At the rVV10 level, ordered W0.5Mo0.5O3 (Pm) (remark: doubtful) shows an average electron effective mass of 0.85 mₑ. At the PBEsol+D3 level, the (100) face of ordered Ga0.8Al0.2Sb (Imm2) (4.3 Å thick layer) (remark: doubtful: it includes the strain energy of another functional's geometry) shows a specific surface energy of 0.62 J/m². At the DFT (PBE) level, the (100) face of WGeSi (I4mm) (4.9 Å thick layer) (remark: doubtful: it includes the strain energy of another functional's geometry) shows a specific surface energy of 2.13 J/m². At the HSE06@PBE level, the (100) face of ordered Ge0.5Si0.5O2 (P-42_1m) (8.6 Å thick layer) shows an ionization energy of 9.81 eV. At the PBEsol+D3 level, the (11-20) face of ordered Ga0.2Al0.8P (R3m) (7.7 Å thick layer) (remark: doubtful: it includes the strain energy of another functional's geometry) shows a specific surface energy of 1.17 J/m². According to DFT (PBE), h-MgO (P63/mmc) has a calculated band gap of 3.28 eV. Experimentally, MgO (rock salt, Fm-3m) has a band gap of 7.7 eV. At the DFT (r2SCAN) level, the (11-20) surface of HfZrSe4 (R-3m) (7.4 Å film) shows an average nearest-neighbor distance of 2.640 angstrom, a film thickness t from the outermost nuclear positions of 5.339 angstrom and a minimum interatomic distance of 2.618 angstrom. According to DFT-LDA, the (11-20) face of PtNi (R-3m) (9.3 Å thick layer) has a vacuum work function of 5.25 eV. At the DFT (PBE) level, ordered CdTe0.75Se0.25 (P-43m) shows a heat of formation of -0.49 eV atom⁻¹. At the DFT (PBEsol) level, Sc2YInAl2N6 (P1) shows a directionally averaged hole effective mass (harmonic mean) of 2.071 mₑ. According to HSE06@PBE, a 2D sheet of Ga2AlIn3Se6 has a calculated band gap of 2.22 eV. At the PBE+D3(BJ) level, a V_S⁰ center (site 1 of 3) in ordered ZrS1.5Te0.5 (P3m1) (24-site supercell) shows a mean radial displacement of the defect's first coordination shell (positive outward) of 0.035 angstrom and a maximum host-atom displacement of 0.042 angstrom. According to revPBE, the (111) face of face-centered cubic palladium (13.7 Å thick layer) has a DOS within ~0.2 eV of EF of 2.315 states/eV per atom. At the DFT (PBEsol) level, the (11-20) face of HfSiC2 (R3m) (9.9 Å thick layer) shows an ionization energy of 3.78 eV. According to PET-OMAD-S (machine-learned potential), Ir3Ru (Pm-3m) has a bulk modulus K of 373 GPa. Measurements on Ir0.75Ru0.25 (alloy, Fm-3m) find a bulk modulus of 332 GPa (X-ray diffraction in a diamond anvil cell). According to HSE06@PBE, the (001) face of trirutile-type magnesium tantalate (4.6 Å thick layer) has an electron affinity of 5.18 eV. According to DFT-LDA, a 2D sheet of CdI2-type magnesium iodide (2 layers thick) has an ionization energy of 6.44 eV. At the PBE+D3(BJ) level, a 2D sheet of BiSb3S3Te3 (Cm) (2 layers thick) shows an average nearest-neighbor distance of 2.843 angstrom, a thickness t measured between outermost atomic centres of 16.84 angstrom and a mean interlayer distance of 9.648 angstrom. According to PBE+rVV10L, the (101) face of Ru2LaP2 (I4/mmm) (7.5 Å thick layer) has a calculated band gap of 0.00 eV. As measured, bulk Ru2LaP2 (I4/mmm) has a band gap of 0 eV (a metal, no gap). At the DFT (PBE) level, the (110) face of NiCoW2 (Pmmm) (8.7 Å thick layer) shows a specific surface energy of 2.66 J/m². According to DFT (r2SCAN), pyrite-type palladium diarsenide has a DOS within ~0.4 eV of EF of 0.228 states/eV per atom. At the DFT (PBE) level, the (001) face of ullmannite-type PdSbS (9.4 Å thick layer) shows a vacuum work function of 4.76 eV. At the DFT (r2SCAN) level, a P_Ga⁰ center (site 1 of 2) in Ga2In2P3As (R3m) (32-site supercell) shows a calculated energy gap between occupied and unoccupied states of 0.000 eV. At the PBE+D3(BJ) level, ordered In0.5Ga0.5Se (Cm) shows an average electron effective mass of 0.08 mₑ.